Simulation summary

[DFT (LDA)] CrTiN2 in P4/mmm, #123: mean density of states in a window of roughly ±0.2 eV centred on E_F = 0.541 states/eV per atom, mean Fermi speed = 3.967 10⁵ m/s, spin polarisation in the vicinity of the Fermi level = 21.36 %, maximum spin magnetic moment on a single atom = 2.230 Bohr magnetons
[DFT (LDA)] MoWS4 in Cm, #8, free-standing 2D crystal, 2 layers (remark: doubtful): conduction-band effective mass = 0.77 m₀
[DFT-PBE] ZrN in P63/mmc: volume per atom = 12.1 Å3/atom; vs measured: ZrN (Fm-3m): volume = 11.99 Å³/atom (diffraction)
[MACE-MPA-0+D3(BJ) (machine-learned potential)] MoSeTe in R3m, #160: G_VRH = 26.90 GPa, Young's modulus E in the Hill approximation = 69.03 GPa, stiffness matrix element C11 = 133.2 GPa, stiffness matrix element C12 = 33.61 GPa, stiffness matrix element C13 = 27.88 GPa, stiffness matrix element C33 = 63.66 GPa
[rev-vdW-DF2] MoWO6 in Pmn21, #31, free-standing 2D crystal, 2 layers: electron affinity (EA) = 7.81 eV
[SevenNet-0 (machine-learned potential)] RhCo in Pmmn, (100) surface, 9.1 Å film: surface energy = 2.03 J/m2
[DFT (LDA)] (100) wurtzite-derived MgGeN2 surface, 8.2 Å film: VBM depth below vacuum = 4.95 eV
[DFT-HSE06] VAlZr6Hf4N12 in C2, #5: magnetic moment per atom = 0.10 μ_B/atom
[DFT (LDA)] Al, substitutional Sn dopant (SnAl), 1 in 27 (remark: doubtful: it includes the strain energy of another functional's geometry): substitution energy E_sub = 0.92 eV
[RPBE] (10-10) Ga3In2AlAs6 surface in P31m, #157, 12.3 Å film: VBM depth below vacuum = 4.76 eV
[DFT (LDA)] VS2 in P-3m1, sheet, 2 layers: E_vac − E_F = 5.78 eV
[DFT-PBE] (001) NiRuGeSi surface in P21, #4, 4.8 Å film: E_vac − E_F = 4.78 eV
[HSE06@PBE] (10-10) InCsI2 surface in P-3m1, #164, 17.9 Å film: computed direct band gap = 3.222 eV
[DFT-PBE] (001) PdK2F4 surface in I4/mmm, #139, 19.2 Å film (remark: doubtful: it includes the strain energy of another functional's geometry): surface energy = 0.20 J/m2
[HSE06@PBE] (100) Rb2S3 surface in Cmc21, #36, 14.7 Å film: computed electronic band gap = 2.44 eV
[DFT-PBE] rock-salt HfC in Fm-3m, (110) surface, 9.9 Å film: E_vac − E_F = 3.53 eV; vs measured: HfC (Fm-3m): work function = 4 eV